Calculated properties

[rev-vdW-DF2] hexagonal-diamond Ge (P63/mmc), +1.2% biaxial strain in the (0001) plane: volume = 24.4 Å³/atom; vs experiment: unstrained Ge (Fd-3m): volume 22.63 Å³/atom (298 K, diffraction)